DFT results

r2SCAN50 gives monoclinic LaCN2I (space group P21/m) a calculated energy gap of 5.63 eV. PET-OMat-S (machine-learned potential) predicts that rhombohedral magnesium mercury zinc selenide (Mg2HgZn2Se5) (space group R3m) has a volume per atom of 26.3 Å3/atom. M06-SX gives tetragonal Mg4S2SeTe (space group I-42m) a calculated lowest direct band-gap energy E_dir of 3.269 eV. r2SCAN meta-GGA gives trigonal calcium magnesium antimonide (CaMg2Sb2) (space group P-3m1) a volume per atom of 28.5 Å3/atom. Measurements on it find a volume of 28.51 Å³/atom (diffraction).